DFT results

Compound, Symmetry, System, Method, Remark, Result, experimental value
HfZrTiN3, P3m1, "F substituting for N (next to 3 Ti and 3 Zr), 1 in 12", LAK, -, average DOS within approximately ±0.4 eV of the Fermi level 0.365 states/eV per atom, -
orthorhombic TaNbAsP, Imm2, -, DFT (r2SCAN), doubtful, mean magnitude of the group velocity on the Fermi surface 3.374 10⁵ m/s, -
rhombohedral SbGaSe2Te, R3m, "two-dimensional (2D) nanosheet, 1 monolayer", PBE+D4, doubtful: the gap is so narrow that the bands may be crossed or inverted, calculated VBM–CBM gap 0.1 eV, -
monoclinic TiVP2Te6, C2, -, rVV10, -, unit-cell parameter a 7.270 angstrom; lattice constant b 11.56 angstrom; c 7.403 angstrom; cell angle beta (conventional cell) 110.8 °, -
baddeleyite-type NbNO(001), -, 7.6 Å thick film, DFT-PBEsol, -, calculated VBM–CBM gap 1.6 eV, NbNO (P21/c): band gap 2.1 eV (film)
trigonal GaAl2P3(11-20), P3m1, 9.7 Å thick film, revPBE, -, E_vac − E_VBM 5.4 eV, -
TlSbPBr, R3m, "(11-20) surface, 7.9 Å film", DFT-PBEsol, -, mean nearest-neighbour (NN) spacing 2.716 angstrom; z_max − z_min of the slab's atomic positions 8.380 angstrom; shortest interatomic distance 2.531 angstrom, -
rhombohedral Fe4Co(10-11), R-3m, 4.2 Å thick film, DFT-PBEsol, doubtful, WF 5.1 eV, -
pyrite-type OsS2, Pa-3, "neutral Os-on-S antisite, 24-atom cell, S-rich", DFT-PBE, doubtful, ΔEf 5.4 eV, -
tetragonal Al4Sb3Bi, P-4m2, -, PET-OMAD-S (machine-learned potential), -, V/N 30 Å^3/atom, -
In3AlGa2N6, P31m, -, DFT-PBEsol, -, density 6.226 g/cm³; mean nearest-neighbour (NN) spacing 1.969 angstrom; unit-cell parameter a 5.781 angstrom; c 5.481 angstrom; average bond length from Ga to its 4 closest atoms 2.005 angstrom; average bond length from Al to its 4 closest atoms 1.942 angstrom, -
monoclinic Y2ScGaAlN5, Cm, -, PET-OMAD-S (machine-learned potential), -, highest Gamma-point phonon wavenumber of the calculated cell 649.6 1/cm, -
monoclinic ordered WSe0.5Te1.5, C2/m, "two-dimensional (2D) nanosheet, 1 monolayer", rev-vdW-DF2, -, mh* (harmonic average over directions) 0.460 m_0, -
trigonal ordered Si0.5Ge0.25Sn0.25, P3m1, -, rev-vdW-DF2, "doubtful: the average over energy may be far from the value at the Fermi level itself, and can even change the other way", average DOS within approximately ±0.4 eV of the Fermi level 0.147 states/eV per atom, -
titania, -, "film with its surfaces parallel to the (110) planes, thickness ~12 Å, Se replacing the outermost O atoms", DFT-PBEsol, -, mean nearest-neighbour (NN) spacing 1.957 angstrom; thickness t measured between outermost atomic centres 12.49 angstrom; distance from a substituted site to the nearest host atom in the film 2.445 angstrom, -
orthorhombic CaCdF4(100), Pmmn, 7.8 Å thick film, DFT-PBE, -, "calculated direct gap Eg,dir 3.784 eV", -
WZ aluminium arsenide(10-10), -, 3.5 Å thick film, DFT-PBE, -, calculated VBM–CBM gap 2.4 eV, bulk AlAs (F-43m): band gap 2.16 eV (298 K)
orthorhombic TiSnP2N6, Imm2, -, PET-OMat-S (machine-learned potential), -, incompressibility 165 GPa, -
monoclinic RuCoGeSi(100), P21, 4.6 Å thick film, DFT-PBEsol, -, specific surface energy 2.3 J/m^2, -
monoclinic Fe2Ni3, C2/m, -, EAM (force field), -, Hill-averaged shear modulus GH 112.6 GPa; VRH-averaged elastic modulus E 292.2 GPa; Hill-averaged Poisson ratio 0.297; polycrystalline longitudinal sound velocity 6.581 km/s; transverse acoustic velocity vT in polycrystalline form 3.534 km/s; Debye temperature derived from elastic moduli 534.8 K, -
calcia(001), -, 11.9 Å thick film, DFT-PBEsol, -, mean nearest-neighbour (NN) spacing 2.349 angstrom; z_max − z_min of the slab's atomic positions 9.491 angstrom; shortest interatomic distance 2.335 angstrom, -
orthorhombic AlInPAs, I212121, -, PET-OMAD-S+D3(BJ) (machine-learned potential), -, V/N 23 Å^3/atom, -
trigonal ordered GaSe0.75S0.25, P3m1, "point defect As_{S}, 1 of 4 replaced", DFT (LDA), doubtful, cell spin magnetic moment 0.001 μB; maximum atom-resolved spin moment 0.000 μB, -
tetragonal RuRh2Co2(110), I4/mmm, 3.7 Å thick film, DFT-PBEsol, -, WF 5.0 eV, -